First-principles data

| Crystal | Space group | System | Method | Remark | Work function [eV] | lab value |
|---|---|---|---|---|---|---|
| Ta2PtPd4 (100) surface | #12 | 13.3 Å thick film | SOGGA | - | 4.5 | - |
| IrSi (010) surface | #14 | 20.5 Å thick film | HSE | - | 4.7 | IrSi (Pnma): work function = 5.08 eV (photoemission in UHV) |
| IrO3 (11-20) surface | #167 | 9.6 Å thick film | r²SCAN | - | 6.7 | - |
| Pd5Te (010) surface | #12 | 7.9 Å thick film | HSEsol | - | 4.6 | - |
| Pd3Au3Cu2 | Immm | (100) surface, 3.9 Å film | GGA-PBEsol | - | 5.2 | - |
| IrNi2 | I4/mmm | (001) surface, 20.6 Å film | HSE | - | 4.8 | - |
| SrPdIn (001) surface | #62 | 4.2 Å thick film | HSE | - | 2.6 | - |
| Sc3RhNi2 (110) surface | #123 | 8.9 Å thick film | r²SCAN | - | 3.8 | - |
| TaIr2Ga | - | (100) film, about 8 Å thick ({110} on the underlying tetragonal axes) | GGA-PBEsol | - | 4.9 | - |
| Ti2Te (100) surface | #139 | 8.7 Å thick film | HISS | - | 3.7 | - |
| Ga | - | (010) film, about 12 Å thick, with In for the outermost Ga | HSE | - | 4.0 | - |
| Cs2BiF6 | Fm-3m | (110) surface, 9.9 Å film | GGA-PBEsol | - | 6.0 | - |
| Sb4SeTe5 | - | neutral Sb-on-Te antisite (site 1 of 3) in a sheet, 20-atom cell | AM05 | doubtful | 4.9 | - |
| NiAu5Cu6 | Cmmm | (010) surface, 5.8 Å film | HSE | doubtful | 4.7 | - |
| ZrRh5Al4 | - | slab cut parallel to the (101) plane, roughly 9 angstroms thick, using the ordered phase's crystallographic axes, outermost aluminum atoms replaced by magnesium | HSE | - | 3.5 | - |
| Hf3NbC2Si2 (11-20) surface | #156 | 4.8 Å thick film | TM | - | 3.4 | - |
| BaNiCu2 (11-20) surface | #166 | 4.2 Å thick film | HISS | - | 3.3 | - |
| Ca3Sn (10-11) surface | #194 | 8.2 Å thick film | HSE | - | 3.1 | - |
| Zr3S2Se4 | - | neutral Se vacancy (site 2 of 2) in a sheet, 27-atom cell | r²SCAN+rVV10 | doubtful | 4.9 | - |
| SrAgCrTe3 (010) surface | #11 | 4.2 Å thick film | DFT-LDA | - | 4.7 | - |
| Cu2P (111) surface | #225 | 15.6 Å thick film | r²SCAN | - | 4.9 | - |
| IrNiCu2 | P4mm | (110) surface, 9.2 Å film | DFT-LDA | - | 5.4 | - |
| Mg6Bi2N | Fm-3m | (111) surface, 5.2 Å film | GGA-PBEsol | doubtful | 3.9 | - |
| CsF2 (001) surface | #139 | 7.1 Å thick film | r²SCAN+SOC | - | 7.3 | - |